First-principles data

RbCrHfF7 (Amm2) by r²SCAN+U -> volumetric mass density 4.98 g/cc, decomposition energy (negative if stable) 41 meV atom⁻¹
TeO2 (P3121) by a fit to the RPA's screening (on r²SCAN's bands) -> inverse range of the dielectric screening 1.31 Å⁻¹
TaWRe (P4mm) by r²SCAN -> volumetric mass density 18.94 g/cc, decomposition energy (negative if stable) 58 meV atom⁻¹, cohesive energy 8.10 eV atom⁻¹, total density of states (TDOS) at EF 0.41 per eV per atom
MnReCl6 (R-3) by r²SCAN+U -> maximum atomic magnetic moment μ_max 4.46 Bohr magnetons, saturation magnetization 0.13 T, energy of the lowest non-ferromagnetic order relative to the ferromagnetic state -70 meV per magnetic atom
CoGeO3 (P-31c) by r²SCAN+U -> formation enthalpy -1.65 eV atom⁻¹
KLaMg4P4 (P2/c) by r²SCAN -> formation enthalpy -1.03 eV atom⁻¹
LiLu5Ti2O12 (Cc) by r²SCANh -> volumetric mass density 8.52 g/cc
half-Heusler TaFeSb by r²SCAN+rVV10 -> net magnetic moment μ 0.00 μB/atom
Cs2CoSiO4 (Cmc21) by r²SCAN+U -> maximum atomic magnetic moment μ_max 2.47 Bohr magnetons, saturation magnetization 0.00 T, energy of the lowest non-ferromagnetic order relative to the ferromagnetic state -2 meV per magnetic atom
Au2MnAl (P4/mmm) by r²SCAN -> formation enthalpy -0.37 eV atom⁻¹
ScV6Ge6 (P6/mmm) by r²SCAN -> atomic volume 15.0 Å3/atom
MoP2O7 (Pa-3) by r²SCAN+U -> volumetric mass density 3.15 g/cc
MnCr2SeS3 (Cm) by r²SCAN -> formation enthalpy -1.01 eV atom⁻¹
MoSCl3 (C2/c) by r²SCAN+U+rVV10 -> maximum atomic magnetic moment μ_max 1.39 Bohr magnetons, saturation magnetization 0.00 T, energy of the lowest non-ferromagnetic order relative to the ferromagnetic state -186 meV per magnetic atom
monoclinic Eu2O3 by the Hubbard-I limit (on PBEsol, with multiplets scaled to measurement) -> ΔCT (occupied bands → 4f states) 3.3 eV, rare-earth valence (Hubbard-I) 3
CrNb3N3 (Pm-3m) by GGA-PBE -> formation enthalpy -0.78 eV atom⁻¹